First-principles data

## Ca2Cs3H7 [I4/mmm, tetragonal]
PBE results
net magnetic moment: 0.0 μB per atom

## orthorhombic FeRbO2
r²SCAN+U results
formation energy: -1.8 eV per atom

## VThS3 [Pnma, orthorhombic]
a study of an altermagnet's splitting in HSE06 (with r²SCAN's k-mesh correction) results
mean altermagnetic splitting in HSE06: 0.021 eV

## Sb2O2S [Pmmn, orthorhombic]
HSE06 results
theoretical least direct gap: 3.54 eV

## MoLa2O6 [P-3, trigonal]
r2SCAN results
theoretical least direct gap: 2.77 eV
experiment: MoLa2O6 (I-42m): band gap = 3.65 eV (powder, absorption edge from reflection spectrum)

## UNpSe5 [P42mc]
r2SCAN results
density: 8.81 g/cm³
cohesive energy: 4.62 eV/atom
states at Fermi level: 0.33 per eV per atom

## HgAgCsSe2 [Cmme, orthorhombic]
r²SCAN+rVV10 results
formation energy: -0.6 eV per atom

## Bi4RuBr2 [C2/m, monoclinic]
HSE06 results
theoretical band gap: 1.0 eV

## P2HCl2F3 [P1, triclinic]
r²SCAN+D4 results
formation energy: -1.5 eV per atom

## AuCaP [P63/mmc, hexagonal]
PBE results
net magnetic moment: 0.0 μB per atom

## IrLaI [P-3m1, trigonal]
HSE06+D3 results
theoretical band gap: 0.0 eV

## Ni2PbBaO6 [P312, trigonal]
r2SCAN results
volume: 15 Å³ per atom

## Hg2CsCl3 [P4/mmm, tetragonal]
HSE06 results
volume: 37 Å³ per atom

## Bi2HgTe4 [P-3m1]
r²SCAN+rVV10 results
density: 7.85 g/cm³
energy above competing phases: 30 meV/atom
cohesive energy: 2.47 eV/atom

## ZnLa2Na2O5 [P3m1, trigonal]
HSE06 results
net magnetic moment: 0.0 μB per atom

## BiTiZr [I4/mmm, tetragonal]
PBE results
net magnetic moment: 0.0 μB per atom

## Co2O5P [P4122, tetragonal]
r²SCAN+U results
largest atomic moment: 2.94 μB
magnetisation: 0.00 T
lead of parallel spins over the best other order: -105 meV per magnetic atom

## Cs2TlAgBr6 [Fm-3m]
r2SCAN results
shear modulus: 10 GPa
Young's modulus: 27 GPa

## CrV2O7 [P-1]
r2SCAN results
formation energy: -2.3 eV per atom

## Tc3Ta2Ti4 [I4mm, tetragonal]
r2SCAN results
formation energy: -0.4 eV per atom

## AuLu2 [P-62m, hexagonal], spin polarization neglected
r2SCAN results
volume: 24 Å³ per atom

## HfZrO2F4 [C2], no spin
r2SCAN results
formation energy: -3.9 eV per atom

## CeOs4B4 [P42/n]
r2SCAN results
density: 13.76 g/cm³
energy above competing phases: -52 meV/atom
cohesive energy: 7.27 eV/atom
states at Fermi level: 0.07 per eV per atom

## CdTl2Se4 [I-4, tetragonal]
r²SCAN+rVV10 results
formation energy: -0.4 eV per atom